Calculated properties

When Lu (P63/mmc) is measured, the longitudinal speed of sound is 2.765 km/s (293 K), the transverse speed of sound is 1.574 km/s (293 K) and the Debye temperature is 183 K (calorimetric, low-temperature limit). According to rev-vdW-DF2, hcp lutetium has a longitudinal sound velocity of 3.04 km/s, a transverse speed of sound of 1.82 km/s and a Debye temperature T_D of 197 K.

Experiment gives CsO2 (I4/mmm) a volume of 24.55 Å³/atom (diffraction). At the MS2 level, tetragonal cesium superoxide shows a V/N of 24 Å^3/atom.

Experiment gives Fe3Si (Fm-3m) a Debye temperature of 477 K. According to HSE06+D3, D03 triiron silicide has a Debye temperature T_D of 523 K.

At the revPBE+D3 level, Zn2In2S5 in R3m shows a formation enthalpy of -0.6 eV/atom.